Calculated properties

| Crystal | Space group | Case | measured | Method | Remark | Result |
|---|---|---|---|---|---|---|
| tetragonal Ti2FeIr2CuGa2 | P-4m2 | ε_biax = -1% in the (001) plane | - | r2SCAN | doubtful | elastic strain energy 2.553 meV per atom; mean in-plane stress σ_∥ (positive = tensile) -2.877 GPa |
| monoclinic Bi2RuFeO6 (bismuth ruthenium iron oxide) | C2/m | - | - | HSE06 | - | magnetic moment per atom 0.6 μB/atom |
| rhombohedral CaPS3 | R-3 | - | - | GLLB-SC | - | m_h* (harmonic average over directions) 1.696 m₀ |
| orthorhombic intermetallic CoPt | Pnma | - | CoPt (P4/mmm): formation enthalpy -26.8 kJ/mol (ordered) | MS-B86bl | - | formation energy -0.1 eV atom⁻¹ |
| tetragonal intermetallic La2PdAl | P4/mmm | - | - | PBEsol | - | lowest zone-centre optic mode frequency (negative when imaginary) -52.11 1/cm |
| CuSi | F-43m | - | - | PBEsol | - | DOS near E_F (about ±0.2 eV) 0.603 states/eV per atom; mean Fermi speed 8.999 10⁵ m/s; total energy with respect to the Immm structure 650.5 meV per atom |
| Mo2S2SeTe | - | sheet, +0.8% biaxial strain in its plane | - | HSE12s | - | spectral absorptance of the suspended film at a wavelength of 589 nm 5.145 %; spectral absorptance of the suspended film at a wavelength of 193 nm 15.39 % |
| cubic intermetallic Al3Ga | Pm-3m | - | - | HISS | - | Poisson's ratio ν_H in the Hill approximation 0.419; polycrystalline longitudinal sound velocity 4.999 km s⁻¹; isotropic aggregate V_S 1.861 km s⁻¹; Debye characteristic temperature from elastic data 248.0 K |
| tetragonal intermetallic Ta2Ir | I4/mmm | - | - | PET-OMat-S (machine-learned potential) | - | polycrystalline shear modulus in the Voigt-Reuss-Hill approximation 34.37 GPa; Hill-averaged Young's modulus 97.96 GPa; elastic constant C11 308.9 GPa; elastic constant C12 136.9 GPa; elastic constant C13 192.4 GPa; elastic constant C33 313.8 GPa |
| hexagonal Fe2Si (iron silicide) | P-62m | pressurized to 6 GPa | Fe2Si (phase not stated) at ambient pressure: density 7 g/cm³ | PBEsol | - | lattice parameter a 6.468 angstrom; unit-cell parameter c 2.636 angstrom; crystal density 7.291 g/cc; average nearest-neighbor distance ⟨d_NN⟩ 2.342 angstrom; shortest center-to-vertex distance in the Fe coordination polyhedron 2.300 angstrom; longest Fe–X distance (X = first-shell neighbor) 2.636 angstrom |
| MnSn2O2Cl2 | C2/m | spins 120° spiral | - | LDA | - | max. atomic spin moment m_s 4.373 μB; relative total energy (ferromagnetic start = 0) -36.77 meV per Mn atom |
| tetragonal UGeTe | I4/mmm | - | volume 24.73 Å³/atom (diffraction) | PBEsol | - | atomic volume 23 Å^3/atom |
| rhombohedral intermetallic CuInSn | R-3m | - | - | PBEsol | - | formation energy 0.0 eV atom⁻¹ |
| rhombohedral NaLiGe2Cl6 | R3 | - | - | PBEsol | doubtful | electron effective mass 0.91 m₀ |
| tetragonal K2HgSiTe4 | I-42m | under uniaxial strain of +1.5% in the [001] direction | - | r2SCAN | - | electron effective mass 0.36 m₀ |
| tetragonal CaOsFeP2 (calcium osmium iron phosphide) | I-4m2 | - | - | MACE-MPA-0 (machine-learned potential) | - | atomic volume 16 Å^3/atom |
| C5FeO5 | C2/c | at 4 GPa | - | HSE06+D3 | - | calculated direct band gap 4.763 eV |
| LaH2Cl | R-3m | - | - | rev-vdW-DF2 | - | elastic constant C13 10.15 GPa; elastic constant C33 33.75 GPa; elastic constant C44 9.17 GPa; Poisson's ratio ν_H in the Hill approximation 0.251 |
| Cu5Al4 | I4/mmm | - | - | PBEsol | - | formation energy -0.2 eV atom⁻¹ |
| rhombohedral Tl3AsSe3 | R3m | under uniaxial strain of +2.25% in the [1-100] direction | - | PBEsol | without LO-TO splitting | ω_max(Γ) 233 1/cm |
| GaAl3BP5 | R3m | -1% biaxial strain in the (10-10) plane | - | r2SCAN | - | unit-cell parameter c 45.83 angstrom; crystal density 2.840 g/cc; average nearest-neighbor distance ⟨d_NN⟩ 2.234 angstrom; shortest center-to-vertex distance in the B coordination polyhedron 1.961 angstrom; longest B–X distance (X = first-shell neighbor) 1.961 angstrom; (10-10) out-of-plane strain 0.683 % |
| rhombohedral Au3VSSe3 | R3m | - | - | HSE06 | - | formation energy -0.3 eV atom⁻¹ |
| cubic intermetallic Sr2Au6Sn | Fm-3m | - | - | WC | doubtful: it includes the strain energy of another functional's geometry | formation energy -0.5 eV atom⁻¹ |
| rhombohedral CaNbO2 (calcium niobium oxide) | R-3m | - | - | PBEsol | - | formation energy -2.3 eV atom⁻¹ |
| rhombohedral Mg3Hg2SeTe4 | R3m | - | - | TASK | - | calculated direct band gap 1.192 eV |
| orthorhombic intermetallic V2Fe3Sn3 | Pmmm | - | - | SevenNet-0 (machine-learned potential) | - | polycrystalline shear modulus in the Voigt-Reuss-Hill approximation 29.88 GPa; Hill-averaged Young's modulus 83.07 GPa; Poisson's ratio ν_H in the Hill approximation 0.390; polycrystalline longitudinal sound velocity 4.419 km s⁻¹; isotropic aggregate V_S 1.877 km s⁻¹; Debye characteristic temperature from elastic data 254.4 K |
| SrRhPdO6 | P312 | - | - | N12 | - | formation energy -0.9 eV atom⁻¹ |
| tetragonal Pb3In2O5Se | P4/mmm | in the Ba3In2O5Se lattice | - | EV93 | - | calculated direct band gap 0.698 eV |
| tetragonal intermetallic Ta5Mn3 | P4/mmm | - | - | PBEsol | - | atomic volume 15 Å^3/atom |
| monoclinic Nb3Mo2CrC2N4 | Cm | - | - | PBEsol | - | formation energy -0.6 eV atom⁻¹ |
| tetragonal intermetallic RhCo3Ni2Ga6 | I4/mmm | - | - | r2SCAN | doubtful | polycrystalline shear modulus in the Voigt-Reuss-Hill approximation 74.15 GPa; Hill-averaged Young's modulus 195.1 GPa; elastic constant C11 292.4 GPa; elastic constant C12 88.93 GPa; elastic constant C13 146.5 GPa; elastic constant C33 241.4 GPa |
| brookite TiO2 | - | - | volume 10.72 Å³/atom (diffraction) | CHGNet 0.3.0 (machine-learned potential) | - | atomic volume 11 Å^3/atom |